Simulation summary

compound; space group; system; theory; remark; result; expt.
HfTiNbN₃; P3m1, #156; -; PET-MAD-S 1.6 (machine-learned potential); -; bulk elastic modulus 228 GPa; -
potassium metatantalate; Pm3̄m, #221; uniaxial [110] strain of +3%; PBEsol; without LO-TO splitting; ω_max(Γ) 533 cm⁻¹; unstrained KTaO3 (Pm-3m): highest zone-centre phonon 546 cm⁻¹ (single crystal, 300 K, hyper-Raman scattering)
Nb2CSi; R-3m; -; PBEsol; -; formation enthalpy -0.49 eV/atom; -
MgCdNF; P3m1, #156; -; PBEsol; -; volume per atom 15.3 Å³ per atom; -
SnMoS₄; P2/m, #10; -; PBE; -; density of states within about 0.2 eV of the Fermi energy 0.404 states/eV per atom; -
lanthanum ditelluride; P6₃/mmc, #194; -; SevenNet-0 (machine-learned potential); doubtful: it includes the strain energy of another functional's geometry; total-energy difference E − E_P4/nmm 242.8 meV atom⁻¹; -
alpha-dirhodium trioxide; -; (0001) plane strained biaxially by -0.8%; PBE; -; lowest optical phonon frequency at Γ (imaginary shown as negative) 187.3 cm⁻¹; -
nickel tantalate; P1̄, #2; (001) plane strained biaxially by +2%; PBEsol; -; magnetic moment per atom 0.22 μB per atom; -
Ti; Im-3m; -; revPBE; -; "density of states within about 0.2 eV of the Fermi energy 2.401 states/eV per atom; average band velocity magnitude at E_F 2.826 10⁵ m/s"; -
HfNb₂N₃; P4/mmm, #123; at 6 GPa; PET-OMAD-S (machine-learned potential); -; volume per atom 10.6 Å³ per atom; -
Sn3MgO4; Amm2; -0.8% biaxial strain in the (001) plane; PBE+D3(BJ); without LO-TO splitting; ω_max(Γ) 575 cm⁻¹; -
CoNi₅Al₆; P2/m, #10; (001) plane strained biaxially by -0.8%; EAM (force field); -; "strain energy E_s 1.139 meV atom⁻¹; average in-plane stress (tensile positive) -2.017 GPa"; -
Cd₂AsCl; P3m1, #156; (0001) plane strained biaxially by -3.6%; PBEsol+D3(BJ); -; "strain energy E_s 21.65 meV atom⁻¹; average in-plane stress (tensile positive) -3.506 GPa"; -
Si₄C₃Ge; P3m1, #156; -; rev-vdW-DF2; -; volume per atom 13.4 Å³ per atom; -
SrCaZr₂O₆; P4/mmm, #123; -; PW91; doubtful: it includes the strain energy of another functional's geometry; formation enthalpy -3.34 eV/atom; -
SnGeBi₂Sb₂S₈; P2, #3; -; PBE; -; mean first-shell distance at the S site 2.819 Å; -
rutile WO2; P42/mnm; -; r2SCAN; -; "density of states within about 0.2 eV of the Fermi energy 0.231 states/eV per atom; Hill-averaged shear modulus G_H 163.9 GPa; aggregate Young's modulus Y (VRH) 419.5 GPa; c11 469.6 GPa; c12 352.3 GPa; c13 168.0 GPa"; -
ThAu2; P6/mmm; -; rVV10; -; formation enthalpy -0.75 eV/atom; -
CdZn₃S₂Se₂; P3m1, #156; -; PBE; doubtful; static k value 10.7; -
titanium orthosilicate; P2, #3; -; SCAN; doubtful: it includes the strain energy of another functional's geometry; formation enthalpy -3.14 eV/atom; -
wurtzite AlAs; P63mc; -; PET-OMAD-S (machine-learned potential); without LO-TO splitting; ω_max(Γ) 355 cm⁻¹; AlAs (zinc blende, F-43m): highest zone-centre phonon 363 cm⁻¹ (Raman)
La₃AlC; Pm3̄m, #221; (001) plane strained biaxially by -3%; PBE+D3(BJ); doubtful: the k-mesh, or the interpolation on it, may be too coarse; density of states within about 0.2 eV of the Fermi energy 0.677 states/eV per atom; -
LaPdGa2; Cmmm; -; PBE+rVV10L; -; density of states within about 0.2 eV of the Fermi energy 0.629 states/eV per atom; -
pyrite-type magnesium ditelluride; Pa3̄, #205; +3% (111) biaxial strain, out-of-plane dimension fixed; PBEsol; doubtful; "average high-frequency dielectric constant 10.55; long-wavelength index of refraction (isotropic average) 3.248"; -